Computed values

[GGA-PBEsol] tetragonal LiZnPS4 (lithium zinc thiophosphate) [I-4, #82], at 3 GPa: a = 5.549 Å, unit-cell edge length c = 8.730 Å, D_calc = 2.861 g/cm³, mean nearest-neighbor separation = 2.120 Å, min. S–1NN distance = 2.043 Å, longest S–neighbour distance in the first coordination sphere = 2.334 Å [observed: LiZnPS4 (I-4) at ambient pressure: a = 5.738, c = 8.914 Å (diffraction)]
[PET-OMat-S (machine-learned potential)] TaHf2C3 [P-3m1]: lowest Γ-point phonon frequency excluding acoustic modes (imaginary reported as negative) = 103.0 cm^-1
[PET-OMAD-S (machine-learned potential)] rhombohedral InAlN2 [R-3m, #166], +1.12% shear strain between [1-100] and [0001]: elastic strain energy = 0.481 meV per atom, shear stress component = 1.342 GPa
[GGA-PBEsol] hcp Mg [P63/mmc], -1.5% biaxial strain in the (0001) plane: volume per atom = 22.4 Å³/atom [observed: unstrained Mg (P63/mmc): volume = 23.79 Å³/atom (diffraction)]
[DFT-LDA] cubic TaWTi2 [Fm-3m, #225] (remark: doubtful: it includes the strain energy of another functional's geometry): formation enthalpy = 0.08 eV/atom
[GGA-PBEsol] MoPt2 [Immm]: shear sound speed (polycrystalline) = 2.938 km s⁻¹, ΘD (elastic) = 396.5 K
[MACE-MPA-0 (machine-learned potential)] B19 MoIr [Pmma]: formation enthalpy = -0.33 eV/atom
[r²SCAN] fluorite-type strontium chloride: effective mass of electrons = 0.40 m_e
[SevenNet-0 (machine-learned potential)] tetragonal V3HfCN3 [P4mm, #99]: formation enthalpy = -1.04 eV/atom
[vdW-DF-cx] 3R-silver indium oxide, +1.5% biaxial strain in the (0001) plane: calculated minimum direct band gap = 0.875 eV [observed: unstrained AgInO2 (3-layer polytype, R-3m): smallest direct gap = 3.0 eV (powder, diffuse reflectance)]
[PET-OMAD-S (machine-learned potential)] cubic Rb3KI4 [Pm-3m, #221]: shear sound speed (polycrystalline) = 1.183 km s⁻¹, ΘD (elastic) = 108.7 K
[GGA-PBEsol] Heusler LiAg2Sn: formation enthalpy = -0.26 eV/atom
[GGA-PBEsol] tetragonal BaNi2P2 [I4/mmm, #139]: product of resistivity and electron mean free path along the c direction = 18.69 10⁻¹⁶ Ω m²
[r²SCAN] CoRuAl2 [P4/mmm], 1 + 1 superlattice: formation enthalpy = -0.62 eV/atom
[DFT-LDA] rock salt titanium mononitride: volume per atom = 9.1 Å³/atom [observed: volume = 9.49 Å³/atom (diffraction)]
[r²SCAN+SOC] trigonal AgCuAl2 [P3m1, #156]: calculated energy gap = 0.00 eV
[r²SCAN] rock salt hafnium monocarbide [Fm-3m, #225], at 16 GPa (remark: without LO-TO splitting): top zone-centre optical mode = 473 cm^-1
[DFT-LDA] hexagonal ZrHfC2 [P-6m2, #187], on the lattice of ZrWC2: DOS within ~0.2 eV of EF = 0.169 states/eV per atom, mean magnitude of the group velocity on the Fermi surface = 5.034 10⁵ m/s
[PBE+D3(BJ)] cubic AuAlGa [F-43m, #216], 1 + 1 superlattice: volume per atom = 18.3 Å³/atom
[PET-OMAD-S (machine-learned potential)] AlB2-type ScB2 [P6/mmm]: formation enthalpy = -0.89 eV/atom [observed: formation enthalpy = -307 kJ/mol (AlB2 type, solution calorimetry)]
[GGA-PBEsol] tetragonal Al (aluminum) [I4/mmm, #139]: ΘD (elastic) = 448.5 K [observed: Al (fcc, Fm-3m): Debye temperature = 428 K]
[PET-OMAD-S (machine-learned potential)] tetragonal AgAl3 [P4/mmm, #123] (remark: without LO-TO splitting): top zone-centre optical mode = 292 cm^-1
[DFT-LDA] rhombohedral In2PAs [R-3m, #166]: DOS within ~0.2 eV of EF = 0.522 states/eV per atom, mean magnitude of the group velocity on the Fermi surface = 7.361 10⁵ m/s
[GGA-PBEsol] full-Heusler LiIrGa2: formation enthalpy = -0.51 eV/atom